DFT results

Within r2SCAN, NaGdCd10O8S4 in P1 (remark: the magnetic order is undecided) is found to have a maximum on-site magnetic moment of 6.82 μ_B. Within r2SCAN, Li3GdI6 in C2/m is found to have a formation energy of -1.46 eV atom⁻¹. Within r2SCAN, monoclinic BaZnAlF₇ in #15 is found to have a B_0 of 55 GPa. Within r2SCAN+rVV10, monoclinic CdIn₃₅Bi₃₅O in #6 is found to have a mean atomic volume of 30.3 Å^3/atom. Within r2SCAN, hexagonal CuV₃N₂ in #187 is found to have a magnetic moment of 0.00 μB per atom. Within r2SCAN, trigonal CsTa₁₄Si₁₄N₃₅ in #147 is found to have a shear modulus of 40 GPa and an elastic modulus of 104 GPa. Within HSE06, triclinic Mg₇GeMo₁₆O₅₆ in #1 is found to have a magnetic moment of 0.00 μB per atom. Within r2SCAN+rVV10, PbHg10TcTe4S8 in P1 is found to have a mean atomic volume of 28.1 Å^3/atom. orthorhombic Co₅Ge in #67 was studied in r2SCAN, where its magnetic moment equals 1.46 μB per atom. RbKTa2O6 in Fm-3m was studied in r2SCAN, where its B_0 equals 207 GPa. Within HSE06, fergusonite lanthanum niobate in #15 is found to have a calculated bandgap of 5.26 eV. Experiment gives it a band gap of 4.35 eV (monoclinic fergusonite, powder, UV-vis diffuse reflectance). Within r2SCAN+U, orthorhombic Y₃WO₇ in #63 (remark: the magnetic order is undecided) is found to have a magnetic moment of 0.09 μB per atom. Within HSE06, CaLa23V7BO48 in Pm is found to have a formation energy of -3.31 eV atom⁻¹. Within r2SCAN, orthorhombic CsK₃Mg₄F₁₂ in #63 is found to have a Wulff area fraction of the main facet family of 77 %, a Wulff shape flatness of 6.56, a degree of elongation of the equilibrium particle shape of 1.03, an equilibrium crystal shape (ECS) sphericity Ψ of 0.53 and an energy of formation of a 5 nm nanocrystal of -3.507 eV atom⁻¹. tetragonal Pt₅Cd₃ in #139 was studied in r2SCAN, where its density equals 16.47 g/cm³, its energy above the lowest-energy combination of other phases equals 15 meV/atom, its cohesive energy (E_coh) equals 4.26 eV atom⁻¹ and its D(E_F) equals 0.85 per eV per atom. Within the tool for HSE06 with many-body dispersion, MoTeSe in P321 (scheme: MBD-FI, parts: layers) is found to have an exfoliation energy per unit area from dispersion-uncorrected HSE06 of -3.1 meV/Å^2. monoclinic HgGaO₂ in #12 was studied in r2SCAN, where its mean atomic volume equals 14.2 Å^3/atom. Within r2SCAN, chalcopyrite cadmium silicon phosphide is found to have a density of 3.96 g/cm³, an energy above the lowest-energy combination of other phases of -114 meV/atom and a cohesive energy (E_coh) of 3.42 eV atom⁻¹. As measured, it has a density of 4 g/cm³ (chalcopyrite). Within r2SCAN+U ΔSCF, scaled to measurement, orthorhombic NaBaH₃ in #62 is found to have a predicted lowest Ce³⁺ 4f → 5d excitation energy of 2.70 eV. Sc5Ta2N8 in Immm was studied in r2SCAN, where its density equals 6.60 g/cm³, its energy above the lowest-energy combination of other phases equals 55 meV/atom, its cohesive energy (E_coh) equals 6.81 eV atom⁻¹ and its D(E_F) equals 0.12 per eV per atom. BaMgO2 in P3121 was studied in HSE06, where its calculated bandgap equals 4.76 eV. Rb2GeO3 in Cmc21 was studied in r2SCAN, where its magnetic moment equals 0.00 μB per atom. Within r2SCAN+U, monoclinic V₂Si₄O₁₃ in #5 is found to have a surface V_O formation energy of 3.42 eV. Sr3MgZrO6 in R-3c was studied in r2SCAN, where its density equals 4.92 g/cm³, its energy above the lowest-energy combination of other phases equals 95 meV/atom and its cohesive energy (E_coh) equals 5.87 eV atom⁻¹. ScAl2SiSe4 in P-3m1 (start: r²SCAN) was studied in G0W0@r2SCAN, where its lowest direct E_g^QP (G0W0 from r2SCAN) equals 2.36 eV and its offset of the smallest direct gap above the band gap in G0W0 starting from r2SCAN equals 0.18 eV. Within r2SCAN, monoclinic Na₅Cu₅O₆F₂ in #11 is found to have a shear modulus of 36 GPa and an elastic modulus of 91 GPa. hexagonal Ba₃O₂(O₂) in #194 was studied in HSE06, where its calculated lowest direct bandgap equals 3.68 eV and its calculated band gap including spin-orbit coupling equals 3.29 eV. Within r2SCAN+rVV10, rhombohedral Sr₃SnTe₄ in #160 is found to have a shear modulus of 19 GPa and an elastic modulus of 48 GPa. CeTh7O16 in R-3m was studied in r2SCAN, where its formation energy equals -4.13 eV atom⁻¹. Within r2SCAN+rVV10, orthorhombic Li₂ZnSiS₄ in #31 is found to have a magnetic moment of 0.00 μB per atom. Within DD-r2SCANH with spin-orbit coupling, triclinic Mg₁₁InSe₄S₈ in #1 is found to have a calculated bandgap of 2.02 eV. Within r2SCAN, chalcopyrite copper gallium telluride in #122 is found to have an ε_elec from r2SCAN of 11.53. In the lab, it shows an electronic permittivity of 8 (298 K, from refractive index squared).